First-principles data

Hg24Cd7CrSe32 in Cm, #8 by r2SCAN+rVV10 → volume 28.7 Å³ per atom
Bi2Mg4O9 in P-3c1, #165, indium dopant on a bismuth site by r2SCAN, against HSE06's band edges → defect's donor level, below the conduction-band bottom 1.85 eV, defect's acceptor level, above the valence-band top 1.50 eV, defect's deepest level, from the nearer band edge 1.34 eV
(0001)-oriented Sb3AsTe6 surface in R3m, #160 by band alignment in G0W0 (on r2SCAN's bands) → ionisation energy by G0W0 5.15 eV, electron affinity by G0W0 at the most stable face 4.74 eV
CeCu4Ga in Cmmm by r2SCAN meta-GGA → calculated band gap 0.00 eV
ScHI2 in P6_3/mmc, #194 by rev-vdW-DF2 → formation energy -1.03 eV per atom
Cu16Cd7PtO32 in I-4, #82 by r2SCAN+U → calculated band gap 0.00 eV
Ni3Sn-type La3Al in P6_3/mmc, #194 by r2SCAN meta-GGA → bulk modulus 39 GPa
Zn2SiO4 in I-42d, Bi on Si's site by the study of a defect (r2SCAN, against HSE06's band edges) → defect's formation energy in mid-gap, under the growth that favours it 2.99 eV
(1 1 0)-oriented In2SbSe surface in P4/mmm, #123 by RPBE → work function 4.30 eV
Tl2Ni3S4 in Fmmm by r2SCAN meta-GGA → shear modulus 8 GPa, Young's modulus 22 GPa
TaSe2 in P-6m2 by r2SCAN+D4 → density 8.28 g/cm³, energy above competing phases -72 meV/atom, states at Fermi level 0.45 per eV per atom [measured: density 8.665 g/cm³ (4Ha)]
Cu6MgO8 in Fm-3m, #225 by r2SCAN meta-GGA (remark: the magnetic order is undecided) → largest atomic moment 0.46 μB, magnetisation 0.13 T, size of the spin polarisation at Fermi level 64 %, lead of parallel spins over the best other order -12 meV per magnetic atom
AgScS2 in R3m, #160 by r2SCAN+rVV10 → net magnetic moment 0.00 μB per atom
Hf3GaC2 in P6_3/mmc, #194 by r2SCAN meta-GGA → net magnetic moment 0.00 μB per atom
Sc2CuGa3 in Pmm2, #25 by r2SCAN meta-GGA → bulk modulus 96 GPa
tetragonal Sr2ZnMoO6 by r2SCAN meta-GGA → formation energy -2.59 eV per atom
(0 0 1)-oriented La2ZnO4 surface in Cmce, #64 by r2SCAN meta-GGA → surface energy 0.99 J/m²
(0001)-oriented CaGa2H2 surface in P-3m1, #164 by r2SCAN meta-GGA → surface energy 0.68 J/m²
Li2IrIn in F-43m, neutral In vacancy by r2SCAN meta-GGA → change of the net moment by a vacancy 0.00 μB
Mg8V5O16 in P1 by r2SCAN+U (remark: the magnetic order is undecided) → largest atomic moment 1.50 μB, magnetisation 0.00 T, lead of parallel spins over the best other order -27 meV per magnetic atom
smithite (AgAsS2) by r2SCAN+rVV10 → calculated band gap 1.68 eV [measured: band gap 1.95 eV (powder, diffuse reflectance absorption edge)]
TaMo3 in Fm-3m, #225 by r2SCAN meta-GGA → density 12.07 g/cm³, energy above competing phases 19 meV/atom, cohesive energy 6.33 eV/atom, states at Fermi level 0.50 per eV per atom
Pd2AgBi in Fm-3m, (110) surface by RPBE → adsorption energy of OH by RPBE 0.75 eV, adsorption energy of OOH by RPBE 4.05 eV, adsorption energy of OH less that of OOH by RPBE -3.31 eV
Ba3Zn6Si4TeO20 in C2/m, #12 by HSE06 hybrid DFT → calculated band gap 4.71 eV [measured: Ba3Zn6Si4TeO20 (monoclinic): band gap 4.4 eV]